DFT results

- cubic Rb2SiF6 in Fm-3m, #225: an estimate of Eu²⁺'s light (r²SCAN+U ΔSCF and a learned potential's force constants) estimated width of Eu²⁺'s emission band at 300 K 158 meV